With HSEsol, we obtain for HfCu2 (P6/mmm) (+2.25% biaxial strain in the (0001) plane) a lowest optical phonon at the zone centre (negative if imaginary) of 111.1 cm⁻¹. Calculations on In2AlP2As (I-4m2) (at 2 GPa) with r²SCAN yield a change in volume of -2.601 %. Calculations on CrWMo2Pt8 (I4/mmm) with HSE yield a density of states within about 0.4 eV of the Fermi level of 0.523 states/eV per atom, a spin polarisation near the Fermi level of 8.07 % and a largest spin moment on one atom of 2.865 μB. With GGA-PBEsol, we obtain for Zr3NbN2 (Amm2) a volume of 15.1 Å³ per atom. Calculations on NbPd2 (Immm) (at 4 GPa) with DFT-LDA yield a density of states within about 0.2 eV of the Fermi level of 0.578 states/eV per atom and a mean Fermi velocity of 5.885 10⁵ m/s. With TM, we obtain for silicon phosphide (SiP) (R-3m) (+1% biaxial strain in the (0001) plane) a computed band gap of 0.41 eV. Experimentally, unstrained SiP (Cmc21) has a band gap of 1.71 eV. With r²SCAN, we obtain for MoPd3 (R-3m) a lattice constant a of 2.765 Å, a lattice constant c of 27.17 Å, a density of 11.50 g/cm³ and a mean distance to the nearest neighbour of 2.738 Å. With HSE, we obtain for Pd3InC (Pm-3m) a density of states within about 0.2 eV of the Fermi level of 0.280 states/eV per atom. Calculations on YTlSe2 (P63/mmc) with r²SCAN yield a computed smallest direct gap of 2.567 eV. With GGA-PBEsol, we obtain for ZrNb2Si2C5 (P3m1) a lowest optical phonon at the zone centre (negative if imaginary) of 27.02 cm⁻¹. With HSE, we obtain for LaAg2Ga2 (I4/mmm) a formation energy of -0.46 eV per atom. With GGA-PBEsol, we obtain for CrB-type tantalum monoboride a density of states within about 0.2 eV of the Fermi level of 0.210 states/eV per atom and a mean Fermi velocity of 6.668 10⁵ m/s. With r²SCAN, we obtain for Ga2B2AsBi3 (C2) a density of states within about 0.2 eV of the Fermi level of 0.014 states/eV per atom. With DFT-LDA, we obtain for γ′-trinickel aluminide (Pm-3m) (+1.6% biaxial strain in the (001) plane) (remark: doubtful: the smearing may have much effect on the result) a magnetic moment of 0.00 μB per atom. Measurements on unstrained Ni3Al (Pm-3m) find a saturation moment per atom of 0.0563 μB (magnetization measurement). With r²SCAN, we obtain for ordered CuIn0.5Al0.5S2 (I-42m) (remark: without LO-TO splitting) a highest zone-center phonon of 452 cm⁻¹. With WC, we obtain for ordered Cs0.5Rb0.5HCl2 (I422) an electron effective mass of 0.40 electron masses. With GGA-PBEsol, we obtain for YNiGe (P4/nmm) a volume of 17.9 Å³ per atom. With GGA-PBEsol, we obtain for RbNaCdTe2 (I-4m2) an elastic Debye temperature of 137.9 K. Calculations on RbVF6 (R-3m) with GGA-PBEsol (remark: doubtful) yield an electron effective mass of 6.71 electron masses. With EV93, we obtain for M'-yttrium tantalate (P2/c) (-1% biaxial strain in the (010) plane) a mean electronic relative permittivity of 4.451 and a long-wavelength refractive index (mean over directions) of 2.110. Calculations on TiV2S4Se2 (P-3m1) (on the lattice of TiSn2S4Se2) with vdW-DF-cx yield a magnetic moment of 0.24 μB per atom. Calculations on hexagonal Sb2Te (+3% biaxial strain in the (0001) plane) with DFT-LDA (remark: without LO-TO splitting) yield a highest zone-center phonon of 158 cm⁻¹. When Sb2Te (P-3m1) is measured, the highest zone-centre phonon is 162 cm⁻¹ (film, Raman at room temperature). With TM, we obtain for CuTaN2 (I41/amd) a volume of 11.0 Å³ per atom. Experiment gives CuTaN2 (R-3m) a volume of 12.38 Å³/atom (293 K, diffraction). Calculations on Hf2V4CN5 (P3m1) with GGA-PBEsol yield a formation energy of -1.21 eV per atom. Calculations on CaRuCu2 (R3m) with GGA-PBEsol (remark: without LO-TO splitting) yield a highest zone-center phonon of 263 cm⁻¹. Calculations on ordered Hg0.2Zn0.8S0.2Se0.8 (R3m) (-0.5% biaxial strain in the (10-10) plane) with GGA-PBEsol yield a volume of 22.8 Å³ per atom. Calculations on AgScS2 (P-4m2) with RPA@r2SCAN yield a formation energy of -1.29 eV per atom. With r²SCAN, we obtain for indium bismuthide (InBi) (I4/m) (remark: without LO-TO splitting) a highest zone-center phonon of 98 cm⁻¹. Calculations on Na5InO4 (P2/m) with GGA-PBEsol yield a formation energy of -1.31 eV per atom. Calculations on LiYNiSi (F-43m) with GGA-PBEsol yield a bulk modulus of 105 GPa. With r2SCAN+D3(BJ), we obtain for Sc4Zn3AgSn4 (Imm2) a volume of 19.7 Å³ per atom. With LDA+U, we obtain for ordered Ba0.5Sr2.5NiO4 (C2) (remark: doubtful: it includes the strain energy of another functional's geometry) an energy of mixing from Ba3NiO4 and Sr3NiO4 in the R-3c structure of 11.85 meV/atom.